Computed values

crystal & space group & case & functional & remark & highest optical phonon frequency at Γ [cm⁻¹] & expt. \\
\hline
2H-SiC & P6₃mc, hexagonal & +2% biaxial strain parallel to (11-20) & LDA & without LO-TO splitting & 807 & unstrained SiC (3C (zinc blende), F-43m): highest zone-centre phonon 797.5 cm⁻¹ (292 K, FTIR reflectance) \\